DFT results

ScCd2 [P6/mmm] by r2SCAN => ΔE_f -0.28 eV atom⁻¹
VRh3Ga2 [P4/mmm] by HSE06 => ΔE_f -0.77 eV atom⁻¹
As4Ca3Cu2Mg2 [P-3m1, no. 164] by PBEsol (remark: doubtful: the gap is so narrow that the bands may be inverted) => m_e* 0.39 mₑ
FeCu4S4 [I-42m] by PBEsol => lowest Γ-point phonon frequency excluding acoustic modes (imaginary reported as negative) 83.64 1/cm
S2Se4Sn2Zr [C2/m, no. 12] by rVV10 => bulk elastic modulus 33 GPa
GeO8TiZr2 [C222, no. 21] by optB86b-vdW => calculated direct gap E_g,dir 2.971 eV
Ba2AuP [R-3m] by PET-OMAD-S (machine-learned potential) (remark: without LO-TO splitting) => highest-frequency Γ mode without LO–TO splitting 196 1/cm
GaHfMgZn [Pmmm, no. 47], (010) in-plane biaxial strain of +0.75% by MACE-MPA-0 (machine-learned potential) => lowest Γ-point phonon frequency excluding acoustic modes (imaginary reported as negative) 105.4 1/cm
NaSeO4 [P-1] by PBEsol => Debye characteristic temperature from elastic data 282.1 K
Ti2CO [R3m] by MACE-MPA-0 (machine-learned potential) => lowest Γ-point phonon frequency excluding acoustic modes (imaginary reported as negative) 195.4 1/cm
ZrGeO4 [I41md] by MACE-MPA-0 (machine-learned potential) (remark: without LO-TO splitting) => highest-frequency Γ mode without LO–TO splitting 766 1/cm [expt.: ZrGeO4 (I41/a): highest zone-centre phonon = 802 cm⁻¹ (powder, Raman spectroscopy)]
Heusler Ru2SnTi by SCAN => mean atomic volume 15.0 Å^3/atom
InLa2O6Sc [R-3, no. 148], at the lattice parameters of La2AlInO6 by HSE06 => calculated energy band gap 6.18 eV
D03 Mg3Nd by LDA+U => density of states within about 0.2 eV of the Fermi energy 1.722 states/eV per atom, mean magnitude of the group velocity on the Fermi surface 1.490 10⁵ m/s, DOS spin polarization near E_F 53.71 %, largest on-site spin moment 3.643 Bohr magnetons [expt.: ordered moment = 1.3 μB (for Nd, 2 K, neutron diffraction)]
PtNi3O6 [R3], +3% biaxial strain in the (0001) plane by MACE-MPA-0 (machine-learned potential) (remark: without LO-TO splitting) => highest-frequency Γ mode without LO–TO splitting 540 1/cm
C4HfSi2Ta [P3m1, no. 156] by TPSS => density of states within about 0.2 eV of the Fermi energy 0.255 states/eV per atom
Al2SSe2 [I41md, no. 109] by PET-OMat-S (machine-learned potential) => ΔE_f -0.90 eV atom⁻¹
As2Ga7P3Sb2 [R3m, no. 160], shear strain of +2.4% between the [11-20] and [0001] directions by PBEsol => lowest Γ-point phonon frequency excluding acoustic modes (imaginary reported as negative) 30.99 1/cm
K2Pt3Se4 [Fmmm] by r2SCAN0 => calculated energy band gap 2.64 eV
ordered Ta0.5Nb0.5CoSi [P-4m2, no. 115] by GAM => highest zone-center phonon frequency of the computed cell 391.0 1/cm, enthalpy of mixing ΔH_mix from the F-43m end members NbCoSi and TaCoSi -0.279 meV atom⁻¹
Al4As3In2P3 [P3m1, no. 156] by PBE0 => calculated direct gap E_g,dir 2.422 eV
CoITe [Pmmn, no. 59] by LDA => mean atomic volume 25.0 Å^3/atom
BaPbNb2N2O4 [I4mm] by PBEsol => mean atomic volume 14.0 Å^3/atom
LaIr2Al2 [I4/mmm], on the lattice of LaIr2Ga2 by r2SCAN => ρ_0 × λ (∥ c) 8.498 10⁻¹⁶ Ω m²
Al4HfSc [F-43m, no. 216] by vdW-DF-cx (remark: without LO-TO splitting) => highest-frequency Γ mode without LO–TO splitting 493 1/cm
AlCTaZr [P-3m1, no. 164] by r2SCAN => density of states within about 0.2 eV of the Fermi energy 0.322 states/eV per atom, E − E(P63mc) 41.32 meV atom⁻¹
Ba2CuS3 [Immm, no. 71] by HSE06 (remark: without LO-TO splitting) => highest-frequency Γ mode without LO–TO splitting 294 1/cm
InGeSb2 [R-3m] by HISS => mean atomic volume 25.6 Å^3/atom
calcium selenate (CaSeO4) [I-4, no. 82] by LDA => m_e* 0.83 mₑ
Nb3Sc2Zn [P4/mmm], on the lattice of Zr3Sc2Zn by PBEsol => density of states within about 0.2 eV of the Fermi energy 1.145 states/eV per atom
AgIn2Sr [R3m, no. 160] by HSE06 (remark: without LO-TO splitting) => highest-frequency Γ mode without LO–TO splitting 152 1/cm
Sr2Ag [I4/mmm], on the lattice of Ba2Ag by r2SCAN (remark: doubtful) => density of states within about 0.2 eV of the Fermi energy 1.001 states/eV per atom